Calculated properties

compound & symmetry & case & method & result & lab value \\
\hline
Ga$_2$SiO$_3$ & P2$_1$ & - & r2SCAN meta-GGA & density 4.15 g/cm³; energy above competing phases 63 meV/atom; cohesive energy 5.18 eV/atom; states at Fermi level 0.07 per eV per atom & - \\
MoCsO$_3$F (100) & P$\bar{4}$2$_1$m & - & r²SCAN+rVV10 & surface energy 0.48 J/m2 & - \\
KMn$_3$Fe$_2$O$_{11}$H$_3$ & P6$_3$/m & - & r²SCAN+U & volume 9.6 Å³/atom & - \\
B2 ZnAu (110) & Pm$\bar{3}$m & - & r2SCAN meta-GGA & work function 4.84 eV & - \\
K$_3$As (potassium arsenide) & P6$_3$/mmc & - & G0W0 with spin-orbit coupling & calculated band gap 0.97 eV & - \\
Mn2SiO4 & Pnma & (100) surface & r2SCAN meta-GGA & surface energy 0.77 J/m2 & - \\
CuFeO$_2$ (cuprous ferrite) & Pna2$_1$ & - & r²SCAN+U & largest atomic moment 3.68 μB; magnetisation 0.00 T; lead of parallel spins over the best other order -229 meV per magnetic atom & CuFeO2 (delafosite, R-3m): ordered moment 4.4 μB (for Fe); CuFeO2 (delafossite, rhombohedral, R-3m): saturation moment per atom 1.25 μB (powder, in a saturating field, 8 K, pulsed-field magnetization) \\
zinc silicate-III & Pnma & spin-restricted & r2SCAN meta-GGA & formation energy -2.25 eV/atom & Zn2SiO4 (R-3): formation enthalpy -1636.7 kJ/mol, or -2.4233 eV/atom (298 K) \\
B2 CoFe (211) & Pm$\bar{3}$m & - & r2SCAN meta-GGA & surface energy 2.92 J/m2 & - \\
Ir$_2$LaO$_6$ & P$\bar{3}$1m & - & HSE06 hybrid DFT & calculated band gap 0.74 eV & - \\
PtMn$_5$As$_2$ & I4/mmm & - & r²SCAN+rVV10 & volume 15.5 Å³/atom & - \\
RbB$_4$CN$_3$ & P$\bar{6}$m2 & - & HSE06 hybrid DFT & calculated band gap 1.69 eV & - \\